Computed values

We ran PBE+U on Eu3BiSb5 in P2_1/m and found that its largest single-site spin moment (m_max) is 6.730 μB. We ran HSE on a 2D slab of Pb2CrWTe6 and found that its calculated band gap Eg is 0.00 eV. When Li2AgAl in Fm-3m (keeping the Li2AgSn lattice) is calculated with DFT-LDA, the bulk modulus is 33 GPa. We ran HSEsol on a 2D slab of AlOCl (aluminum oxide chloride) and found that its calculated minimum direct energy gap is 7.516 eV. We ran GGA-PBE on a 2D slab of NbW2S6 and found that its density of states within about 0.2 eV of the Fermi energy is 0.331 states/eV per atom. We ran DFT-LDA on NaO4I in I4_1/a and found that its lowest zone-center optical phonon frequency (negative if imaginary) is 92.65 cm^-1. We ran GGA-PBEsol on TaNbO5 in Cm and found that its calculated minimum direct energy gap is 2.851 eV. When LuGe2 in Cmmm (-2% biaxial strain parallel to (100)) is calculated with r²SCAN, the density of states within about 0.2 eV of the Fermi energy is 0.322 states/eV per atom, the strain-induced change in total energy is 7.891 meV atom⁻¹ and the mean in-plane stress σ∥ (positive = tensile) is -3.196 GPa. When CoAl (cobalt monoaluminide) in Pm-3m (keeping the IrAl lattice) is calculated with GGA-PBE, the mean NN distance is 2.612 Å and the mean bond length between the Co site and its 8 nearest neighbours is 2.612 Å. When GaAlSb2 in P-4m2 is calculated with WC, the calculated minimum direct energy gap is 0.261 eV. When GeSi2O6 in C2 (+2% [100] uniaxial strain) is calculated with GGA-PBE, the largest Ge–ligand distance in the first coordination shell is 1.756 Å and the ⟨ε⊥⟩ is -0.369 %. When Cr2MoO9 in Cmmm (under 5 GPa) is calculated with GGA-PBE (remark: doubtful), the calculated band gap Eg is 0.00 eV. When ilmenite-type manganese metastannate in R-3 (under 6 GPa) is calculated with PBEsol+U, the largest single-site spin moment (m_max) is 4.612 μB. We ran GGA-PBEsol on ScGaAl2O6 in P-3m1 and found that its E_f is -2.89 eV atom⁻¹. We ran PET-OMat-S (machine-learned potential) on HgAsSe2 in R-3m (remark: without LO-TO splitting) and found that its highest optical phonon frequency at Γ is 180 cm^-1. We ran r²SCAN on MgCdZn2Te4 in Cm (-1.5% biaxial strain parallel to (001)) and found that its largest Zn–ligand distance in the first coordination shell is 2.659 Å and its strain component in the direction normal to (001) is 1.530 %. We ran GGA-PBEsol on CoSi2 (cobalt disilicide) in I4/mmm (under 4 GPa) and found that its density of states within about 0.2 eV of the Fermi energy is 0.339 states/eV per atom, its mean Fermi velocity ⟨vF⟩ is 5.985 10⁵ m/s and its enthalpy relative to the P-3m1 phase is 56.81 meV atom⁻¹. We ran GGA-PBE on La2RuScO6 in P4/mmm (remark: doubtful) and found that its magnetization M is 0.07 Bohr magnetons per atom. We ran HSE06@PBE on rock-salt lithium hydride (+1.5% [110] uniaxial strain) and found that its calculated band gap Eg is 3.89 eV. When WSSe in P3m1 is calculated with GFN1-xTB (tight binding), the atomic volume is 17.9 Å³/atom. When antifluorite dilithium telluride is calculated with PBE+D4, the single-crystal elastic constant C44 is 22.49 GPa, the Poisson's ratio (Hill) is 0.218, the longitudinal sound speed in the polycrystalline material is 3.914 km/s, the polycrystalline transverse sound velocity is 2.351 km/s and the Debye temperature (elastic) is 275.7 K. When Ga3AlN4 in Cm is calculated with r²SCAN, the calculated band gap Eg is 2.87 eV. In experiments on Al0.25Ga0.75N (alloy, amorphous), the optical gap is 4.1 eV (film, from transmission cutoff near 300 nm, UV-visible transmission). We ran GGA-PBEsol on CuCrO2 in C2/m (+0.8% uniaxial strain along [001]) and found that its conduction-band effective mass is 0.90 m0. When Li2TaNbO6 in C2 (+1.5% (001) biaxial strain, out-of-plane dimension fixed) is calculated with SevenNet-0 (machine-learned potential), the strain-induced change in total energy is 3.782 meV atom⁻¹ and the mean in-plane stress σ∥ (positive = tensile) is 3.173 GPa. We ran GGA-PBEsol on Ge5Si9 in R3m (remark: doubtful) and found that its average ε∞ is 14.55 and its directionally averaged long-wavelength refractive index is 3.814. We ran MACE-MPA-0 (machine-learned potential) on SnCSe4 in C2/m (remark: without LO-TO splitting) and found that its highest optical phonon frequency at Γ is 615 cm^-1. When Y2InGaSe6 in P-6m2 is calculated with HSE, the calculated minimum direct energy gap is 0.321 eV. When Ge3Si5C4 in Pm (at 10 GPa) is calculated with GGA-PBE, the lattice constant a is 4.775 Å, the b-axis lattice constant is 2.878 Å, the unit-cell parameter c is 11.17 Å, the ρ is 4.399 g/cm3, the mean NN distance is 1.900 Å and the minimum distance from Si to its nearest neighbors is 1.825 Å. We ran PBE+D3(BJ) on VNb3S4Se4 in P3m1 and found that its magnetization M is 0.08 Bohr magnetons per atom. When RuCuBC in Amm2 is calculated with PET-OMat-S (machine-learned potential) (remark: without LO-TO splitting), the highest optical phonon frequency at Γ is 835 cm^-1. When Nb4AlN5 in C2/m (-1% biaxial strain parallel to (100)) is calculated with GGA-PBE, the atomic volume is 10.3 Å³/atom. We ran GGA-PBEsol on cotunnite-type calcium dihydride and found that its ρ is 2.040 g/cm3, its mean NN distance is 2.269 Å, its lattice constant a is 5.808 Å, its b-axis lattice constant is 3.532 Å, its unit-cell parameter c is 6.683 Å and its mean bond length between the Ca site and its 9 nearest neighbours is 2.373 Å. In the lab, CaH2 (Pnma) shows a density of 1.902 g/cm³ (298 K) and a = 5.995, b = 3.598, c = 6.806 Å (293 K, diffraction, on the paper's own axes).